| Formula | Space group | System | Method | Result | measured |
|---|---|---|---|---|---|
| MgPbO2 | P4mm | at 3 GPa | PBEsol | lattice constant a 3.959 Å; lattice constant c 3.910 Å; density 7.140 g/cm³; mean distance to the nearest neighbour 2.086 Å; mean distance from the Mg site to its 4 nearest neighbours 2.005 Å | - |
| HfZrTi₂Si₄ | #6 | +3.6% isotropic strain within the (001) plane | PBEsol | lattice constant a 5.303 Å; lattice constant b 3.822 Å; lattice constant c 6.513 Å; density 6.011 g/cm³; mean distance to the nearest neighbour 2.577 Å; shortest distance from Hf to its first shell of neighbours 2.685 Å | - |
| InGa2AlP4 | Pm | - | PBE | lattice constant a 6.518 Å; lattice constant b 3.956 Å; lattice constant c 6.873 Å; density 3.796 g/cm³; mean distance to the nearest neighbour 2.402 Å; β of the conventional cell 90.07 ° | - |
| TaNbMo₂Co₁₂ | #187 | +1% isotropic strain within the (0001) plane | PBE | lattice constant a 5.183 Å; lattice constant c 8.183 Å; density 10.23 g/cm³; mean distance to the nearest neighbour 2.500 Å; shortest distance from Ta to its first shell of neighbours 2.584 Å; longest distance from Ta to its first shell of neighbours 2.592 Å | - |
| PdFe₃F₈ | #1 | - | PBE+U | lattice constant a 5.249 Å; lattice constant b 5.252 Å; lattice constant c 5.258 Å | - |
| CuPt-ordered In2PAs | R3m | +1.5% biaxial strain in the (10-10) plane | r2SCAN | lattice constant a 4.229 Å; lattice constant c 21.13 Å; density 5.045 g/cm³; mean distance to the nearest neighbour 2.595 Å; shortest distance from As to its first shell of neighbours 2.627 Å; longest distance from As to its first shell of neighbours 2.668 Å | - |
| Li₂MnFeO₄ | #119 | uniaxially strained by +1% along [110] | PBE | lattice constant a 4.095 Å; lattice constant c 8.593 Å; density 4.348 g/cm³; mean distance to the nearest neighbour 2.008 Å; shortest distance from Li to its first shell of neighbours 2.049 Å; longest distance from Li to its first shell of neighbours 2.226 Å | - |
| LaBrCl₂ | #6 | - | PBEsol | lattice constant a 7.500 Å; lattice constant b 4.358 Å; lattice constant c 7.592 Å; density 4.422 g/cm³; mean distance to the nearest neighbour 2.952 Å; β of the conventional cell 118.7 ° | - |
| TaMoN₂ | #174 | - | PBEsol | lattice constant a 5.149 Å; lattice constant c 5.734 Å; density 11.54 g/cm³; mean distance to the nearest neighbour 2.053 Å; shortest distance from Ta to its first shell of neighbours 2.134 Å; longest distance from Ta to its first shell of neighbours 2.152 Å | - |
| gallium (Ga) | #64 | uniaxially strained by +2.4% along [010] | PBEsol | lattice constant a 4.467 Å; lattice constant b 7.830 Å; lattice constant c 4.501 Å; density 5.884 g/cm³; mean distance to the nearest neighbour 2.525 Å; shortest distance from Ga to its first shell of neighbours 2.525 Å | Ga (A11, Cmce): a = 4.52 Å (293 K, on the paper's own axes); unstrained Ga (Cmce): density 5.94 g/cm³ (printed as specific gravity) |
| TiO2(B) | C2/m | - | PBEsol | lattice constant a 12.15 Å; lattice constant b 3.727 Å; lattice constant c 6.528 Å; density 3.751 g/cm³; mean distance to the nearest neighbour 1.848 Å; β of the conventional cell 107.0 ° | a = 12.197, b = 3.754, c = 6.535 Å (on the paper's own axes), density 3.73 g/cm³ (TiO2(B), monoclinic) |
| W3Mo2C5 | Cm | +0.75% biaxial strain in the (100) plane | PBEsol | lattice constant a 7.527 Å; lattice constant b 2.921 Å; lattice constant c 9.914 Å; density 12.86 g/cm³; mean distance to the nearest neighbour 2.182 Å; shortest distance from Mo to its first shell of neighbours 2.184 Å | - |
| AlB₃N₃P | #8 | - | PBE+D3(BJ) | lattice constant a 13.54 Å; lattice constant b 2.789 Å; lattice constant c 4.999 Å; density 2.496 g/cm³; mean distance to the nearest neighbour 1.548 Å; β of the conventional cell 111.1 ° | - |
| TlGaBi₂ | #123 | at 3 GPa | PBE | lattice constant a 4.751 Å; lattice constant c 4.915 Å; density 10.36 g/cm³; mean distance to the nearest neighbour 3.359 Å; shortest distance from Tl to its first shell of neighbours 3.359 Å; longest distance from Tl to its first shell of neighbours 3.418 Å | - |
| BaPb | #63 | - | PBEsol | lattice constant a 5.306 Å; lattice constant b 12.67 Å; lattice constant c 4.792 Å; density 7.105 g/cm³; mean distance to the nearest neighbour 3.375 Å | a = 5.29, b = 12.6, c = 4.78 Å (on the paper's own axes) |
| RuCoSi₄ | #166 | - | PBE | lattice constant a 3.749 Å; lattice constant c 20.65 Å; density 5.398 g/cm³; mean distance to the nearest neighbour 2.325 Å | - |
| SnGe3O8 | Immm | -2.4% uniaxial strain along [010] | PBEsol | lattice constant a 6.010 Å; lattice constant b 6.192 Å; lattice constant c 6.423 Å; density 6.455 g/cm³; mean distance to the nearest neighbour 1.897 Å; shortest distance from O to its first shell of neighbours 1.861 Å | - |
| ScMn₆Sn₆ | #191 | spin polarisation off | PBEsol | lattice constant a 5.231 Å; lattice constant c 8.749 Å; density 8.706 g/cm³; mean distance to the nearest neighbour 2.667 Å | ScMn6Sn6 (P6/mmm): a = 5.465, c = 8.961 Å (powder X-ray diffraction) |
| niobium phosphide (NbP) | #109 | uniaxially strained by -3% along [110] | PBEsol | lattice constant a 3.268 Å; lattice constant c 11.47 Å; density 6.717 g/cm³; mean distance to the nearest neighbour 2.473 Å; shortest distance from P to its first shell of neighbours 2.473 Å; longest distance from P to its first shell of neighbours 2.536 Å | unstrained NbP (tetragonal, I41md): density 6.5 g/cm³ (298 K); unstrained NbP (β, I41md): a = 3.34, c = 11.408 Å |
| SrPd2As2 | I4/mmm | at 8 GPa | LDA | lattice constant a 4.211 Å; lattice constant c 9.996 Å; density 8.439 g/cm³; mean distance to the nearest neighbour 2.598 Å | SrPd2As2 (ThCr2Si2-type, collapsed tetragonal, I4/mmm) at ambient pressure: a = 4.376, c = 10.167 Å (powder XRD) |
| wurtzite cadmium sulphide | - | +1.2% isotropic strain within the (11-20) plane | PBEsol | lattice constant a 4.154 Å; lattice constant c 6.801 Å; density 4.783 g/cm³; mean distance to the nearest neighbour 2.532 Å; shortest distance from Cd to its first shell of neighbours 2.532 Å; longest distance from Cd to its first shell of neighbours 2.542 Å | unstrained CdS (hexagonal, P63mc): density 4.82 g/cm³ (298 K); unstrained CdS (wurtzite, P63mc): a = 4.137 Å (300 K) |
| HfZrO4 | P-4m2 | +1% uniaxial strain along [110] | PBE | lattice constant a 3.619 Å; lattice constant c 5.248 Å; density 8.063 g/cm³; mean distance to the nearest neighbour 2.075 Å; shortest distance from Zr to its first shell of neighbours 2.080 Å; longest distance from Zr to its first shell of neighbours 2.080 Å | - |
| Hf4Se7Te | Pm | +1% biaxial strain in the (001) plane | PBE+D3(BJ) | lattice constant a 6.512 Å; lattice constant b 3.770 Å; lattice constant c 12.33 Å; density 7.651 g/cm³; mean distance to the nearest neighbour 2.685 Å; shortest distance from Se to its first shell of neighbours 2.650 Å | - |
| InGaSeTe | Ima2 | - | PBEsol | lattice constant a 6.452 Å; lattice constant b 8.136 Å; lattice constant c 8.110 Å; density 6.101 g/cm³; mean distance to the nearest neighbour 2.691 Å; shortest distance from Ga to its first shell of neighbours 2.443 Å | - |